Calculated properties

At the OFR2 level, orthorhombic Cr3C2 (chrome carbide) (space group Pnma) shows an isotropic shear modulus of 177 GPa, an isotropic Young's modulus of 451 GPa, an isotropic Poisson's ratio of 0.275, an elastic constant C11 of 498 GPa, an elastic constant C12 of 226 GPa and an elastic constant C13 of 236 GPa. In the lab, it shows a shear modulus of 182 GPa (polycrystal, ultrasonic interferometry), a Young's modulus of 373 GPa (orthorhombic, ceramic) and a Poisson's ratio of 0.22 (orthorhombic).